First-principles data

| compound | symmetry | case | functional | remark | average volume per atom [A^3/atom] | observed |
|---|---|---|---|---|---|---|
| BiIn₃Te₄ | I4/mmm | - | DFT-PBEsol | - | 30.5 | - |
| Cu₂MgSSe₃Si | Cm | - | DFT-PBEsol | - | 20.7 | - |
| As₄HgIn₄Se | R3m | - | PET-MAD-S 1.6 (machine-learned potential) | - | 28.6 | - |
| AlNi₃ | Fm3̄m | - | DFT-r2SCAN | - | 11.0 | - |
| AsCuS | P3̄m1 | -2.4% isotropic strain within the (101̄0) plane | DFT-HSE06 | - | 19.1 | unstrained AsCuS (Pnma): volume = 19.37 Å³/atom (diffraction) |
| Sn6Si3Ge | R3m | - | r2SCANh | - | 28.8 | - |
| H | I4/mmm | at 3 gigapascals | HSE06+D3 | doubtful: two programs disagree under rVV10 | 6.9 | - |
| BaAl2SiSe6 | P1 | - | DFT-r2SCAN | - | 26.9 | - |